DFT results

trigonal CaMg2N2 (P-3m1) by GW (G0W0@PBE) => calculated smallest direct gap 3.197 eV [expt.: band gap = 3.2 eV (trigonal P-3m1, powder, 300 K, diffuse reflectance)]